[SevenNet-0 (machine-learned potential)] YSc₂Al₃N₆ [C2/m], neutral nitrogen monovacancy (VN) (site 2 of 2), 36-atom simulation cell, with respect to the elemental phases: energy of formation = 3.42 eV
[r2SCAN meta-GGA] Mg₃NiF₈ [P2/m], neutral fluorine monovacancy (VF) (site 1 of 4), 24-atom simulation cell, with respect to the elemental phases (remark: doubtful: it includes the strain energy of another functional's geometry): energy of formation = 7.54 eV
[DFT (PBE)] ZrPtSi(001) surface [Pnma], film 11.4 angstroms in thickness: specific surface energy = 2.30 J m⁻²
[vdW-DF-C09] ordered Zr₀.₅Ti₀.₅S₂ [P-3m1], neutral titanium monovacancy (VTi), 24-atom simulation cell, with respect to the elemental phases (remark: doubtful: it includes the strain energy of another functional's geometry): energy of formation = 7.48 eV
[r2SCAN meta-GGA] ordered Zn₀.₂₅Cd₀.₇₅S [Cm], neutral sulfur monovacancy (VS) (site 1 of 4), simulation box of 32 atoms: average displacement of first-nearest-neighbor atoms away from the defect site = -0.051 Å, maximum atomic displacement in the host lattice = 0.698 Å
[DFT (PBE)] ZrTaC2 [R-3m], neutral Zr-on-Ta antisite, 28-atom cell: average displacement of first-nearest-neighbor atoms away from the defect site = 0.049 Å, maximum atomic displacement in the host lattice = 0.050 Å
[revPBE] Ti₂NbAl₉ [P-1], neutral aluminum monovacancy (VAl) (site 2 of 4), 24-atom simulation cell, with respect to the elemental phases (remark: doubtful: it includes the strain energy of another functional's geometry): energy of formation = 2.62 eV
[HSE06 hybrid DFT] Rh2O3(II)-type Al₂O₃: calculated minimum vertical band gap = 7.280 eV; vs experimental value: Al2O3 (sapphire, R-3c): band gap 9.0 eV (300 K)
[r2SCAN meta-GGA] corundum-type Ga₂O₃: cell volume per atom = 9.7 Å^3/atom; vs experimental value: Ga2O3 (C2/m): volume 10.44 Å³/atom (273 K, diffraction)
[DFT (PBEsol)] LaMn₂Si₂(101) surface [I4/mmm], film 3.7 angstroms in thickness: specific surface energy = 2.03 J m⁻²
[DFT (PBE)] ordered Zr₀.₅Ti₀.₅Ni₄As₂ [Cmmm] (remark: doubtful: it includes the strain energy of another functional's geometry): heat of formation = -0.44 eV atom⁻¹
[EAM (force field)] fcc Cu: shear modulus (VRH average) = 46.16 GPa, E_VRH = 124.7 GPa, single-crystal elastic constant C11 = 167.4 GPa, single-crystal elastic constant C12 = 124.5 GPa, single-crystal elastic constant C44 = 76.58 GPa, Voigt-Reuss-Hill Poisson ratio ν_VRH = 0.350; vs experimental value: shear modulus 44 GPa (fcc), Young's modulus 130 GPa (soft), C11 168.4 GPa (fcc), C12 121.4 GPa (cubic, single crystal, 298 K), C44 75.4 GPa (at room temperature, by averaging published measurements, on single crystals), Poisson's ratio 0.34 (fcc, 298 K)